We ran DFT-r2SCAN on the (001) surface of Sr2Pb [Pnma] (15.1 Å film) and found that its conduction band minimum below the vacuum level is 2.48 eV.
We ran DFT-PBEsol on Ni3GeSe4 (100) [I-42m] (8.1 Å film) and found that its surface energy σ is 0.64 J m⁻².
When WRu2Zn (110) [Fm-3m] (8.6 Å film) is calculated with DFT-r2SCAN, the mean nearest-neighbour distance is 2.529 angstrom, the slab thickness d between the centres of the outermost atoms is 7.135 angstrom and the minimum interatomic distance is 2.494 angstrom.
We ran DFT-PBEsol on a neutral aluminum vacancy defect (site 2 of 2) in Sc12ZrAl3 [P4/mmm] (32-atom cell, from the pure elements) and found that its formation energy is 3.36 eV.
When Ga3Al2N3P2 (11-20) [R3m] (6.8 Å film) is calculated with DFT-r2SCAN, the mean nearest-neighbour distance is 1.959 angstrom, the slab thickness d between the centres of the outermost atoms is 6.373 angstrom and the minimum interatomic distance is 1.811 angstrom.
When ZnPbF6 (11-20) [R-3] (13.1 Å film) is calculated with DFT-PBEsol, the surface energy σ is 0.55 J m⁻².
We ran DFT-HSE06 on selenium incorporated on the tantalum sublattice in Ba3SrTa2O9 [P-3m1] (1 in 4) and found that its cell length a is 5.948 angstrom, its lattice constant c is 7.586 angstrom, its average nearest-neighbor distance at the 6-coordinate dopant site is 1.997 angstrom and its volume change per atom is -0.340 %.
We ran DFT (LDA) on Sn substituting for Pb (5-fold site) in Cs3NaPb4 [P21/m] (1 in 16) (remark: doubtful: it includes the strain energy of another functional's geometry) and found that its energy of substitution is -0.11 eV.
We ran r2SCAN+SOC on Y8As4P3S [R-3m] and found that its near-Fermi-level density of states (DOS, window half-width ≈ 0.4 eV) is 0.162 states/eV per atom.
We ran DFT (LDA) on a neutral interstitial helium atom in CaBi2SnO6 [R3] (40-atom cell) and found that its computed maximum bandgap in the neighbourhood of the Fermi energy is 3.066 eV and its computed HOMO-LUMO energy gap ΔEHL is 3.066 eV.
We ran DFT-r2SCAN on a neutral gold vacancy defect (8-fold site) in Sc6Au5Ga [C2/m] (36-atom cell) and found that its mean outward relaxation of the nearest neighbours around the defect is -0.043 angstrom and its max. displacement of host atoms is 0.192 angstrom.
When KAlSeTe [I2_12_12_1] is calculated with r2SCAN+D3(BJ) (remark: doubtful: it includes the strain energy of another functional's geometry), the formation enthalpy is -1.09 eV per atom.
When In2AlN3 (10-10) [P-3m1] (5.4 Å film) is calculated with PET-OMat-S (machine-learned potential), the surface energy σ is 1.53 J m⁻².
When carbon incorporated on the nitrogen sublattice (site 4 of 4) in TaNb2N3 [Imm2] (1 in 12) is calculated with HSE12s, the near-Fermi-level density of states (DOS, window half-width ≈ 0.4 eV) is 0.213 states/eV per atom.
When a neutral zirconium vacancy defect (11-fold site) in Zr6SnBi2 [P31m] (27-atom cell, from the pure elements) is calculated with r2SCAN+SOC (remark: doubtful: it includes the strain energy of another functional's geometry), the formation energy is 1.89 eV.
When ordered Ba1.5Sr0.5HfSe4 [Pm] is calculated with SOGGA11-X (remark: doubtful: it includes the strain energy of another functional's geometry), the E_mix (ref. Ba2HfSe4 and Sr2HfSe4, both P21/m) is 0.090 meV/atom.
When a neutral Zn vacancy in Zr2RuZn3 [R-3m] (24-atom cell) is calculated with DFT-r2SCAN, the near-Fermi-level density of states (DOS, window half-width ≈ 0.4 eV) is 0.844 states/eV per atom.
When the (010) surface of VW4Si10 [Fmmm] (7.8 Å film) is calculated with DFT-HSE06 (remark: doubtful: it includes the strain energy of another functional's geometry), the surface energy σ is 2.77 J m⁻².
We ran MEAM (force field) on MoPt4 [I4/m] and found that its G_VRH is 66.59 GPa, its VRH-averaged elastic modulus E is 184.6 GPa, its C11 is 362.6 GPa, its C12 is 233.8 GPa, its C13 is 230.4 GPa and its C33 is 327.1 GPa.
When tellurium incorporated on the phosphorus sublattice (site 2 of 3) in In7P3As3Sb [Imm2] (1 in 6) is calculated with DFT-r2SCAN, the cell length a is 4.362 angstrom, the length of lattice vector b is 4.353 angstrom, the lattice constant c is 43.02 angstrom, the average nearest-neighbor distance at the 4-coordinate dopant site is 2.900 angstrom and the volume change per atom is 3.594 %.
We ran r2SCAN+rVV10 on a neutral strontium vacancy defect (site 2 of 2) in Sr3HfFe2O9 [P-3m1] (45-atom cell) and found that its computed HOMO-LUMO energy gap ΔEHL is 0.000 eV.
When the (100) surface of YPd2Zn4 [P42/mnm] (11.0 Å film) is calculated with DFT-PBEsol, the near-Fermi-level density of states (DOS, window half-width ≈ 0.2 eV) is 0.476 states/eV per atom.
We ran DFT-HSE06 on scheelite-type scandium vanadate (101) [I4_1/a] (13.2 Å film) and found that its computed minimum direct band gap is 4.279 eV. Measurements on bulk ScVO4 (I41/amd) find an optical gap of 3.49 eV (77 K, lowest band of the luminescence excitation spectrum).
We ran DFT-r2SCAN on a neutral yttrium vacancy defect (6-fold site) in yttrium monoxide [R-3m] (28-atom cell) and found that its mean outward relaxation of the nearest neighbours around the defect is 0.414 angstrom and its max. displacement of host atoms is 0.417 angstrom.
We ran PET-OMat-S (machine-learned potential) on V3WCr [C2/m] and found that its G_VRH is 49.22 GPa, its VRH-averaged elastic modulus E is 136.9 GPa, its νH is 0.391, its polycrystalline longitudinal sound velocity is 5.372 km s⁻¹, its polycrystalline transverse sound velocity is 2.275 km s⁻¹ and its Debye temperature from elastic constants is 321.0 K.
When ordered InP0.25As0.25Sb0.5 [Amm2] is calculated with DFT-HSE06, the formation enthalpy is -0.25 eV per atom.
When Nb2Pt9Al [P4/mmm] is calculated with DFT-HSE06, the near-Fermi-level density of states (DOS, window half-width ≈ 0.4 eV) is 0.540 states/eV per atom.
When CaRuNiSi2 [I-4m2] is calculated with DFT-PBEsol, the near-Fermi-level density of states (DOS, window half-width ≈ 0.2 eV) is 0.373 states/eV per atom, the G_VRH is 79.55 GPa, the VRH-averaged elastic modulus E is 197.6 GPa, the C11 is 227.5 GPa, the C12 is 97.13 GPa and the C13 is 77.29 GPa.
We ran DFT-PBEsol on tin incorporated on the germanium sublattice in Pt2PdGe [Fmmm] (1 in 8) and found that its energy of substitution is 0.02 eV.
When CuI2O6 [P21] is calculated with DFT-HSE06, the computed HOMO-LUMO energy gap ΔEHL is 3.517 eV and the largest on-site spin moment is 0.767 μB.
We ran ωB97X on tin incorporated on the bismuth sublattice in BiTeO3I [P2_1/c] (1 in 4) and found that its computed HOMO-LUMO energy gap ΔEHL is 5.312 eV, its total spin magnetic moment of the cell is 1 μB and its largest on-site spin moment is 0.388 μB.
We ran DFT (LDA) on an atomically thin sheet of ordered MoS1.5Te0.5 [C2/m] (1 layer) (remark: doubtful) and found that its ionization potential is 5.18 eV.